{"formula": "SrCuSF", "sg": "P4/nmm", "experiment": "band gap = 3.1 eV", "xc": "CAM-B3LYP", "computed Eg [eV]": 5.75}
{"formula": "Cu2CdSiSe2Te2", "sg": "C2", "xc": "r²SCAN", "computed Eg [eV]": 0.70}
{"formula": "HfCuGa2", "sg": "Cmcm", "case": "at 4 GPa", "xc": "r2SCAN+D3(BJ)", "computed Eg [eV]": 0.00}
{"formula": "K2NaGeOF5", "sg": "I4mm", "case": "biaxially strained by +2.25% in the (110) plane", "xc": "HSE06", "computed Eg [eV]": 5.28}
{"formula": "Ba5Sb2OSe", "sg": "P4/mmm", "xc": "TPSSh", "computed Eg [eV]": 1.10}
{"formula": "Ag2GeSiTe4", "sg": "Fmm2", "case": "uniaxially strained by +2% along [001], zero transverse strain", "xc": "mBEEF", "computed Eg [eV]": 0.30}
{"formula": "Ba2Al2P2O", "sg": "I4/mmm", "xc": "HSE06", "computed Eg [eV]": 0.00}
{"formula": "La2MnCo3P4", "sg": "P-4m2", "case": "at the lattice parameters of La2MnIr3P4", "xc": "r²SCAN", "computed Eg [eV]": 0.00}
{"formula": "Cd4AgAl3", "sg": "P4/mmm", "xc": "HSE06", "computed Eg [eV]": 0.00}
{"formula": "Hf3STe5", "sg": "P3m1", "xc": "r2SCAN+D3(BJ)", "computed Eg [eV]": 0.00}
{"formula": "Y6ScInN8", "sg": "P2/m", "case": "+1.6% [100] uniaxial strain", "xc": "evGW0@r2SCAN", "computed Eg [eV]": 1.08}
{"formula": "Ba4CuAgSb2O8", "sg": "I4/mmm", "xc": "SOGGA", "computed Eg [eV]": 0.00}
{"formula": "Ta3NbC4", "sg": "Fmm2", "xc": "r2SCAN+rVV10", "computed Eg [eV]": 0.00}
{"formula": "SrBi2S4", "sg": "R-3m", "case": "at the lattice parameters of CaBi2S4", "xc": "N12-SX", "computed Eg [eV]": 1.86}
{"formula": "C4H5BrClN3", "sg": "P-1", "case": "P = 0.5 GPa", "xc": "LDA", "computed Eg [eV]": 2.16}
{"formula": "C4H15B11Br6Si", "sg": "P-1", "xc": "r2SCAN+D3(BJ)", "remark": "doubtful: the cell isn't fully relaxed", "computed Eg [eV]": 4.12}